{"formula": "FeCo2Pt", "sg": "Pmm2", "case": "+1.6% uniaxial strain along [010]", "xc": "AM05", "density of states within about 0.2 eV of the Fermi level [states/eV per atom]": 0.932, "spin polarisation near the Fermi level [%]": -57.00, "largest spin moment on one atom [μB]": 2.744}
{"formula": "InSe", "sg": "I4/mcm", "xc": "WC", "energy of formation [eV/atom]": -0.46, "measured": "InSe (R3m): formation enthalpy = -118 kJ/mol (at 298 K)"}
{"formula": "Hf3Zr4Si", "sg": "Pmm2", "xc": "MACE-MPA-0 (machine-learned potential)", "volume [Å³/atom]": 21.5}
{"formula": "HfTi4C2N3", "sg": "Imm2", "case": "+1% (001) biaxial strain", "xc": "DFT (PBE)", "longest distance from Ti to its first shell of neighbours [Å]": 2.250, "strain normal to the (001) plane [%]": -0.521}
{"formula": "K2SnCl6", "sg": "Fm-3m", "case": "1 GPa", "xc": "DFT (PBEsol)", "remark": "doubtful", "hole mass (harmonic mean over directions) [m_e]": 1.229}
{"formula": "W6MoN7", "sg": "Cm", "case": "uniaxial strain ∥ [010]: -0.5%", "xc": "DFT (PBE)", "lattice constant a [Å]": 7.636, "lattice constant b [Å]": 2.853, "lattice constant c [Å]": 13.23, "density [g/cm³]": 14.95, "mean distance to the nearest neighbour [Å]": 2.178, "shortest distance from N to its first shell of neighbours [Å]": 2.152}
{"formula": "Ge2BiSb3Se8", "sg": "Cm", "xc": "rev-vdW-DF2", "density [g/cm³]": 6.092, "mean distance to the nearest neighbour [Å]": 2.793, "lattice constant a [Å]": 26.12, "lattice constant b [Å]": 4.044, "lattice constant c [Å]": 7.002, "β of the conventional cell [°]": 95.06}
{"formula": "NbMoCo6", "sg": "P-6m2", "case": "2.5 GPa", "xc": "DFT (PBEsol)", "density of states within about 0.2 eV of the Fermi level [states/eV per atom]": 0.974}
{"formula": "Zr3Ti4N7", "sg": "Immm", "case": "-1% (100) biaxial strain", "xc": "DFT (PBE)", "lattice constant a [Å]": 3.134, "lattice constant b [Å]": 4.385, "lattice constant c [Å]": 21.63, "density [g/cm³]": 6.293, "mean distance to the nearest neighbour [Å]": 2.151, "shortest distance from Ti to its first shell of neighbours [Å]": 2.116}
{"formula": "Ca3MnAg5", "sg": "R-3", "xc": "DFT (PBE)", "largest spin moment on one atom [μB]": 4.010}
{"formula": "TiSi2", "sg": "Fm-3m", "xc": "MS2", "net moment [μB/atom]": 0.21}
{"formula": "zinc-blende InN", "case": "+3% (111) biaxial strain", "xc": "HSE03", "remark": "doubtful: the step to a band edge, which was taken from another method's bands, may not hold here", "computed band gap [eV]": 0.00, "measured": "unstrained InN (zincblende, F-43m): band gap = 0.61 eV (direct)"}
{"formula": "NiCu2", "sg": "Fm-3m", "xc": "vdW-DF-C09", "energy of formation [eV/atom]": 0.60}
{"formula": "h-ScN", "sg": "P63/mmc", "case": "wurtzite-type initial configuration", "xc": "LAK", "energy relative to the rocksalt structure [meV/atom]": 93.18}
{"formula": "NiBr2", "case": "sheet", "xc": "hybrid DFT (HSE06)", "ionization energy [eV]": 7.40}
{"formula": "TiNb2TaC4", "sg": "P2/m", "case": "+2.4% uniaxial strain along [010]", "xc": "PET-MAD-S 1.6 (machine-learned potential)", "energy relative to the unstrained cell [meV/atom]": 6.617, "uniaxial stress, positive in tension [GPa]": 8.318}
{"formula": "W2AuAl5", "sg": "P4/mmm", "case": "(001) in-plane biaxial strain of +1.5%, no out-of-plane cell relaxation", "xc": "PET-MAD-S 1.6 (machine-learned potential)", "energy relative to the unstrained cell [meV/atom]": 9.089, "mean in-plane stress, positive in tension [GPa]": 6.002}
{"formula": "Sr2MnCoO6", "sg": "Fm-3m", "case": "uniaxial strain ∥ [110]: -1.6%", "xc": "DFT (PBE)", "density of states within about 0.2 eV of the Fermi level [states/eV per atom]": 0.752, "spin polarisation near the Fermi level [%]": -14.22, "largest spin moment on one atom [μB]": 2.741, "energy relative to the unstrained cell [meV/atom]": 2.199, "uniaxial stress, positive in tension [GPa]": -3.618}
{"formula": "BiPb2NbO6", "sg": "Pmm2", "xc": "SevenNet-l3i5 (machine-learned potential)", "lowest optical phonon at the zone centre (negative if imaginary) [cm⁻¹]": -132.6}
{"formula": "InAl2As3", "sg": "P3m1", "case": "-3% (0001) biaxial strain", "xc": "DFT (PBEsol)", "volume [Å³/atom]": 23.5}
{"formula": "Sn2GeSi", "sg": "P3m1", "case": "+1.5% biaxial strain in the (0001) plane", "xc": "PET-OMAD-S (machine-learned potential)", "lowest optical phonon at the zone centre (negative if imaginary) [cm⁻¹]": 42.72}
{"formula": "ScInN2", "sg": "Imma", "xc": "DFT (PBEsol)", "remark": "doubtful", "static permittivity": 51.4}
{"formula": "IrCo2Ni", "sg": "P3m1", "case": "uniaxial strain ∥ [1-100]: +1%", "xc": "DFT (PBE)", "computed band gap [eV]": 0.00}
{"formula": "Li4CaB2O6", "sg": "Pnnm", "case": "+3% (100) biaxial strain", "xc": "HSE06@PBE", "computed smallest direct gap [eV]": 6.202}